Calculated properties

Task: estimate the PBEsol result for neutral Zn on the Br site ($\mathrm{Zn_{Br}}$) in B1 Br2 O3 Rb1 Zn2 [R32] (periodic cell with 36 atoms).
Answer: calculated widest gap near the Fermi level 2.688 eV and calculated gap between filled and empty levels 0.458 eV
In the lab, undoped B1 Br2 O3 Rb1 Zn2 (R32) shows an optical gap of 5.79 eV (UV absorption edge).

Task: estimate the PBEsol result for Cu1 Sc6 Se1 Te1 [P-6].
Answer: density of states within about 0.4 eV of the Fermi level 1.118 states/eV per atom, shear modulus (Hill average) 47.97 GPa, Young's modulus (Hill average) 120.1 GPa, highest zone-centre vibration of the computed cell 242.9 cm⁻¹, energy of mixing from Sc6CuTe2 and Sc6CuSe2 in the P-62m structure 3.907 meV/atom and Poisson's ratio (Hill average) 0.252

Q: What does vdW-DF-C09 give for a Hg atom occupying an In lattice site ($\mathrm{Hg_{In}}$) (site 3 of 4) in As7 Ga3 In4 [Cm] (1-in-12 replacement) (remark: doubtful: it includes the strain energy of another functional's geometry)?
A: The substitution energy is 0.9 eV.

Task: estimate the HISS result for a (010) slab of Sc2 Te3 [Immm] (17.3 Å thin film).
Answer: ionization energy 5.5 eV